First-principles data

PdAu4Cu3Sn4 [C2/m]
functional: PET-OMat-S (machine-learned potential)
Hill shear modulus: 23.75 GPa
modulus of elasticity (Hill average): 65.57 GPa
Hill-averaged Poisson ratio: 0.381
polycrystalline longitudinal elastic wave velocity v<sub>l</sub>: 3.286 km s⁻¹
polycrystalline shear wave velocity: 1.442 km s⁻¹
Θ<sub>D</sub> (elastic): 182.0 K

ZrMoN2 [R-3m]
functional: LDA
remark: doubtful: it includes the strain energy of another functional's geometry
formation energy: -1.4 eV per atom

InNaO [P4/mmm, no. 123]
functional: r²SCAN
remark: doubtful: it includes the strain energy of another functional's geometry
formation energy: -1.1 eV per atom

NaSr2CBr [P4mm]
functional: GGA-PBE
electronic density of states near the Fermi level (within about 0.2 eV): 0.316 states/eV per atom

ordered Cd<sub>0.5</sub>Zn<sub>0.5</sub>S [P-6m2, no. 187]
functional: HSE06@PBE
calculated energy band gap: 1.0 eV

zeta′-Au<sub>5</sub>Sn, -4.5% uniaxial deformation along [1-100]
functional: GGA-PBE
electronic density of states near the Fermi level (within about 0.2 eV): 0.267 states/eV per atom
E(ε) − E(0): 8.948 meV atom⁻¹
uniaxial stress (+ tensile, − compressive): -3.913 GPa

SrZr<sub>3</sub>O<sub>6</sub> [P4/mmm, no. 123]
functional: GGA-PBEsol
calculated energy band gap: 0.0 eV

TlI, sheet, +2% biaxial strain in its plane
functional: r²SCAN
conduction-band effective mass: 0.28 m₀

VCoSi [Pnma, no. 62]
functional: GGA-PBE
lattice constant a: 5.969 Å
unit-cell edge length b: 3.563 Å
lattice parameter c: 6.840 Å
theoretical density: 6.299 g/cm3
mean nearest-neighbor separation: 2.340 Å
shortest Co–X distance (X in the first shell): 2.251 Å
experiment: a = 5.941 Å (powder, Guinier X-ray diffraction, on the paper's own axes)

CaMn<sub>2</sub>Si<sub>2</sub>O<sub>8</sub> [P1, no. 1]
functional: PBE+U
formation energy: -2.8 eV per atom

EuSrHfZrO<sub>6</sub> [F-43m, no. 216], P = 2 GPa
functional: GGA-PBE
lattice constant a: 8.272 Å
theoretical density: 7.104 g/cm3
mean nearest-neighbor separation: 2.234 Å
shortest Zr–X distance (X in the first shell): 2.077 Å
maximum distance from Zr to its first-shell neighbors: 2.077 Å
volume change: -1.215 %

BeCo<sub>2</sub>O<sub>3</sub> [Imm2, no. 44]
functional: MACE-MPA-0 (machine-learned potential)
remark: not the ground state
Hill shear modulus: 38.78 GPa
modulus of elasticity (Hill average): 105.5 GPa